| compound | space group | system | theory | remark | result | expt. |
|---|---|---|---|---|---|---|
| Li2O | Fm-3m | -1% uniaxial strain along [001] | r²SCAN | - | volume 7.9 Å³ per atom | unstrained Li2O (Fm-3m): volume 8.23 Å³/atom (diffraction) |
| ordered WSe1.5Te0.5 | P3m1 | - | r2SCAN+rVV10 | - | lattice constant a 3.356 Å; lattice constant c 13.42 Å; density 9.289 g/cm³; mean distance to the nearest neighbour 2.566 Å; shortest distance from Te to its first shell of neighbours 2.703 Å; longest distance from Te to its first shell of neighbours 2.703 Å | - |
| V3Mo5 | P4/mmm | under 12 GPa | r²SCAN | - | change in volume -4.368 % | - |
| Zr2PbGeS6Se2 | Cm | - | r2SCAN+D3(BJ) | - | calculated smallest direct gap 0.899 eV | - |
| Mo3GeSi2 | P4/mmm | at the lattice parameters of Ru3GeSi2 | GGA-PBEsol | - | resistivity times mean free path, ρλ (along c) 5.828 10⁻¹⁶ Ω m² | - |
| ScAu2Sn | P4/mmm | - | r²SCAN | - | formation energy -0.54 eV per atom | - |
| Li2PdSb | F-43m | - | LDA | - | volume 15.1 Å³ per atom | - |
| SrPbSn2O6 | Imm2 | - | MACE-MPA-0 (machine-learned potential) | - | volume 13.9 Å³ per atom | - |
| Ba2SnF8 | C2/m | - | GGA-PBEsol | - | bulk modulus 48 GPa | - |
| ordered BeMgS0.5Te1.5 | P-4m2 | - | GGA-PBEsol | - | formation energy -0.61 eV per atom | - |
| Sn5ZnS3Se3 | R3 | - | GGA-PBEsol | - | lowest optical phonon at the zone centre (negative if imaginary) -47.97 cm⁻¹ | - |
| ZrGeO4 | Cmmm | under uniaxial strain of -1.5% in the [100] direction | HSE06+BSE | - | refractive index at 589 nm with excitons 2.139 | - |
| Ag3TaSSe3 | R3m | (0001) biaxial strain, ε = -1.5% | r²SCAN | - | strain normal to the (0001) plane 1.651 % | - |
| Ag2Cu3Al2 | C2/m | - | r²SCAN | without LO-TO splitting | highest zone-center phonon 273 cm⁻¹ | - |
| Ba2AuN | R-3m | at the lattice parameters of Sr2AuN | PBEsol+D3(BJ) | - | calculated band gap 0.00 eV | - |
| Ag3PS4 | Pmn21 | (100) biaxial strain, ε = -0.5% | HISS | - | calculated band gap 2.86 eV | unstrained Ag3PS4 (Pmn21): optical gap 2.43 eV (at room temperature, by diffuse reflectance) |